r2SCAN+rVV10 run on ordered MoS0.75Se0.25Te (P3m1) finished: lowest optical phonon at the zone centre (negative if imaginary) = 15.74 cm⁻¹
PET-OMat-S (machine-learned potential) run on Ca3 Mg1 Te4 (P-43m) finished: bulk modulus = 27 GPa
DFT-r2SCAN run on CaCuO2 (P4/mmm), +2% uniaxial strain along [100], other dimensions held finished: lowest optical phonon at the zone centre (negative if imaginary) = 136.0 cm⁻¹
r2SCAN+D3(BJ)+SOC run on Ba1 P2 Rh2 (I4/mmm) finished: formation energy = -1.1 eV per atom
DFT-HSE06 run on W5Pb (Cmmm) finished: calculated band gap = 0.0 eV
DFT-PBEsol run on rhombohedral Bi (R-3m), +0.8% biaxial strain in the (11-20) plane finished: volume = 35 Å³ per atom [experiment: unstrained Bi (R-3m): volume 35.38 Å³/atom (diffraction)]
DFT-PBEsol run on ordered KCaP0.5As0.5 (P4mm) finished: elastic Debye temperature = 233.4 K
r2SCAN-L run on O6 Pb2 Ta1 Zr1 (R3m) finished: density of states within about 0.2 eV of the Fermi level = 0.446 states/eV per atom
DFT-PBEsol run on Cu2 Ge1 S3 Te1 Zn1 (Cm) finished: volume = 20 Å³ per atom
DFT-HSE06 run on As2 B4 P1 Sb1 (R3m), (11-20)-plane biaxial strain: -0.5% finished: lattice constant a = 3.403 Å, lattice constant c = 33.38 Å, density = 5.129 g/cm³, mean distance to the nearest neighbour = 2.039 Å, shortest distance from P to its first shell of neighbours = 1.920 Å, longest distance from P to its first shell of neighbours = 2.063 Å
DFT-HSE06 run on GaAl2B2P5 (R3m) finished: volume = 17 Å³ per atom
DFT-PBEsol run on Al1 B1 P2 (P-4m2) (remark: without LO-TO splitting) finished: highest zone-center phonon frequency = 667 cm⁻¹
vdW-DF run on I3 K2 Rb1 (P-3m1) finished: lowest optical phonon at the zone centre (negative if imaginary) = 41.37 cm⁻¹
PET-OMat-S (machine-learned potential) run on ordered In0.8Al0.2N (I-4m2) finished: volume = 15 Å³ per atom
DFT-PBEsol run on Cu3 Li1 Te4 Ti1 (P-43m) finished: mean electron effective mass = 1.46 electron masses
DFT-PBEsol run on Zr4SeS3 (I4mm) (remark: doubtful) finished: energy of mixing from ZrS and ZrSe in the P4/nmm structure = 22.13 meV/atom